Computed values

Compound & Symmetry & Case & Theory & Remark & Calculated minimum direct band gap [eV] & observed \\
\hline
HfTiO$_4$ & - & slab model of the (100) surface, thickness t ≈ 12 Å (ordered-cell indices) & HSEsol & - & 5.251 & - \\
CdSnO$_3$ & C2/m & - & HSE06@PBE & - & 2.072 & CdSnO3 (Pnma): band gap 3.0 eV (powder) \\
alpha-Ga$_2$O$_3$(0001) surface & R-3c & film thickness 6.7 Å & PBE0@PBE & - & 5.699 & bulk Ga2O3 (α (corundum), R-3c): smallest direct gap 5.3 eV \\
CsPbBr$_3$ & Pnma & - & DFT-LDA & - & 2.714 & - \\
2H-WTe$_2$ & - & isolated sheet, 2 monolayers & rVV10 & - & 1.071 & - \\
rock-salt ScN(1 1 0) surface & Fm-3m & film thickness 9.6 Å & HSE & - & 1.774 & bulk ScN (rock-salt, Fm-3m): smallest direct gap 2.1 eV \\
GeSb2SeTe3 & R3m & sheet, 1 layer & DFT-LDA & - & 0.426 & - \\
In$_2$GaAs$_3$(1 0 0) surface & Imm2 & film thickness 8.5 Å & DFT-LDA & - & 0.764 & - \\
SnPtS$_4$ & C2/m & isolated sheet, number of layers: 1 & HSE06@PBE & - & 2.578 & - \\
Sb$_4$SeS$_5$ & Cm & isolated sheet, number of layers: 1 & PBE0@PBE & - & 1.943 & - \\
SrO & - & slab model of the (001) surface, thickness of about 13 Å, with substitution of the outermost Sr by Cd & GGA-PBEsol & - & 0.899 & - \\
TiSnS$_4$ & - & slab model of the (110) surface, thickness t ≈ 8 Å (ordered-cell indices) & DFT-LDA & - & 0.555 & - \\
YSc$_2$N$_3$(1 1 0) surface & I4/mmm & film thickness 6.9 Å & HSE & - & 1.114 & - \\
Sn4PbS3Te2 & R3m & - & GGA-PBE & doubtful: the gap is so narrow that the bands may be crossed or inverted & 0.176 & - \\
Al$_3$NP$_2$ & P3m1 & - & HSE & - & 0.845 & - \\
Cd$_2$SSe(11-20) surface & P3m1 & film thickness 4.3 Å & GGA-PBE & - & 2.235 & - \\
SnBiSbTe4 & R3m & sheet, 1 layer & optB88-vdW & - & 0.880 & - \\
HgTe(1 1 0) surface & F-43m & film thickness 9.2 Å & HSE & - & 1.247 & bulk HgTe (F-43m): band gap 0.0 eV (300 K) \\
AlTaO4 & - & (001) film, about 10 Å thick & DFT-LDA & - & 2.904 & - \\
Cs2SnBrCl5 & I4mm & (100) surface, 11.1 Å film & r²SCAN & - & 2.873 & - \\
BeO & P42/mnm & (110) surface, 8.2 Å film & HSEsol & doubtful: the cell's symmetry or starting geometry may have kept it from a lower structure & 3.960 & bulk BeO (wurtzite, P63mc): band gap 10.59 eV \\
2H-WS2 & P63/mmc & - & PBE0@PBE & - & 2.958 & smallest direct gap 1.97 eV (roughly, as the A exciton's energy, at an unstated temperature, by spectroscopic ellipsometry, on exfoliated multilayer flakes) \\
InGaSeTe & R3m & isolated sheet, 2 monolayers & DFT-LDA & - & 1.106 & - \\
HfO2 & P42/nmc & - & HSE06@PBE & - & 6.549 & HfO2 (phase not stated): smallest direct gap 5.9 eV \\
RbInTe$_2$ & - & slab model of the (101) surface, thickness ≈ 8 Å & rVV10 & - & 1.464 & - \\
Si(1 1 1) surface & - & film thickness: 6.3 Å, termination: H & HSEsol & - & 2.703 & bulk Si (Fd-3m): smallest direct gap 3.4 eV (298 K, at Γ) \\
Pb2SSe & R-3m & (11-20) surface, 8.6 Å film & GGA-PBEsol & - & 1.304 & bulk PbS0.5Se0.5 (alloy, Fm-3m): band gap 0.33 eV (300 K) \\
CdCl2 & P-4m2 & sheet, 5 layers & PBE0@PBE & doubtful: the cell may not be fully relaxed & 5.212 & bulk CdCl2 (R-3m): band gap 6.4 eV (single crystal, near-normal-incidence reflectance) \\
Al2InGaO6 & P-3m1 & (10-10) surface, 8.2 Å film & HSE06@PBE & - & 3.500 & - \\
hexagonal GaS & - & isolated sheet, 3 monolayers & HSE06@PBE & - & 2.860 & bulk GaS (P63/mmc): smallest direct gap 2.8 eV (298 K, approximate one-photon absorption edge) \\
GaAl$_2$As$_3$(1 0 0) surface & I-4m2 & film thickness 4.0 Å & HSE & - & 2.612 & - \\
GeSiO4 & P-421m & (100) surface, 8.6 Å film & HSE06@PBE & - & 4.869 & - \\